DFT results

Task: estimate the r2SCAN result for orthorhombic ScCrGe<sub>2</sub> (Pbam, #55).
Answer: largest local moment 2.74 Bohr magnetons, saturation magnetization 0.00 T, absolute value of the spin polarization at E<sub>F</sub> 0.00 % and energetic preference for ferromagnetism over the lowest-lying alternative ordering -115 meV per magnetic atom

Q: What does r2SCAN give for the neutral point defect V<sub>N</sub> in monoclinic Zr<sub>5</sub>O<sub>2</sub>N (C2/c, #15)?
A: The vacancy-induced change in total magnetic moment is 0.00 Bohr magnetons.

Task: estimate the r2SCAN+rVV10 result for TlHoTe4 (P4/nbm).
Answer: formation energy per atom -0.81 eV atom⁻¹

When AgInTe2 (I-42d) is measured, the volume is 33.02 Å³/atom (diffraction).
Task: estimate the r2SCAN+rVV10 result for tetragonal AgInTe<sub>2</sub> (P-4m2, #115).
Answer: atomic volume 33.4 Å^3/atom

Q: What does r2SCAN give for Hf11TiO12N8 (Pmm2)?
A: The theoretical band gap is 1.53 eV.

Task: estimate the r2SCAN result for monoclinic K<sub>2</sub>ZrGe<sub>2</sub>O<sub>7</sub> (C2/c, #15).
Answer: formation energy per atom -2.43 eV atom⁻¹

Q: What does r2SCAN+rVV10 give for monoclinic Y<sub>5</sub>Nb<sub>2</sub>O<sub>12</sub> (C2/m, #12)?
A: The formation energy per atom is -3.64 eV atom⁻¹.

Task: estimate the r2SCAN result for orthorhombic La<sub>2</sub>Pd<sub>3</sub>Au<sub>4</sub> (Cmcm, #63).
Answer: bulk modulus K 114 GPa

Q: What does r2SCAN+rVV10 give for perite (PbBiO<sub>2</sub>Cl)?
A: The total magnetic moment per atom is 0.00 μB per atom.

Q: What does r2SCAN give for the (10-2) surface of InGaSnO5 (P2/m)?
A: The γ<sub>surf</sub> is 0.99 J/m^2.

Task: estimate the r2SCAN+rVV10 result for monoclinic K<sub>3</sub>BP<sub>2</sub> (C2/c, #15).
Answer: total magnetic moment per atom 0.00 μB per atom

Task: estimate the r2SCAN result for a (11-20) slab of hexagonal Nb<sub>5</sub>N<sub>6</sub> (P6<sub>3</sub>/mcm, #193).
Answer: work function φ 3.68 eV

Q: What does RPA, on RPBE's structures give for a (20-1) slab of monoclinic TiTaMo (C2/m, #12) (sites: 1)?
A: The H adsorption energy (RPA) is -0.94 eV, the N adsorption energy (RPA) is -2.87 eV and the E<sub>ads</sub>(H) − E<sub>ads</sub>(N) (RPA) is 1.93 eV.

Q: What does r2SCAN give for the (211) surface of PtBe8Ge7As16 (I-4)?
A: The γ<sub>surf</sub> is 1.01 J/m^2.

Task: estimate the G₀W₀@r2SCAN, before the exciton result for BaInAlTe4 (P4/nbm).
Answer: theoretical QP gap E<sub>g</sub> (G₀W₀, no e–h interaction) 2.16 eV

Task: estimate the derived from a search for surface states (r2SCAN) result for tetragonal LaZn<sub>2</sub>PN<sub>4</sub> (I-42m, #121) (remark: may differ on a face or cut of like energy).
Answer: bulk bandgap retention at the surface with a semilocal functional 68 %

As measured, CaMoO4 (I41/a) has a formation enthalpy of -1541.4 kJ/mol (single crystal, 298 K).
Q: What does r2SCAN+rVV10 give for scheelite-type CaMoO<sub>4</sub> (I4<sub>1</sub>/a, #88)?
A: The formation energy per atom is -2.81 eV atom⁻¹.

Q: What does r2SCAN+U+rVV10 give for orthorhombic PdSc<sub>4</sub>O<sub>8</sub> (Cmmm, #65)?
A: The formation energy per atom is -2.66 eV atom⁻¹.

Task: estimate the HSE06, as a correction to r2SCAN+rVV10 result for a (110) slab of tetragonal CuZn<sub>2</sub>GaTe<sub>4</sub> (I-42m, #121).
Answer: ionization energy (HSE06) 5.36 eV and HSE06 electron affinity of the most stable surface 3.59 eV

Q: What does HSE06 give for orthorhombic CaHf<sub>4</sub>N<sub>6</sub> (Cmcm, #63)?
A: The theoretical band gap is 1.51 eV.

Task: estimate the r2SCAN result for Hf2CoCuSn2 (P3m1).
Answer: density 10.88 g/cm³, energy above the lowest-energy combination of other phases 9 meV atom⁻¹, atomisation energy per atom 5.01 eV atom⁻¹ and N(E<sub>F</sub>) 0.11 per eV per atom

Q: What does r2SCAN give for triclinic LaB<sub>2</sub>O<sub>4</sub>Cl (P-1, #2)?
A: The total magnetic moment per atom is 0.00 μB per atom.

Q: What does r2SCAN give for orthorhombic YAlN<sub>2</sub> (Pna2<sub>1</sub>, #33)?
A: The density is 4.36 g/cm³, the energy above the lowest-energy combination of other phases is 183 meV atom⁻¹ and the atomisation energy per atom is 5.93 eV atom⁻¹.

Task: estimate the r2SCAN result for orthorhombic Ba<sub>2</sub>In (Pnma, #62) (remark: the magnetic order is undecided).
Answer: largest local moment 0.14 Bohr magnetons, saturation magnetization 0.04 T and absolute value of the spin polarization at E<sub>F</sub> 17 %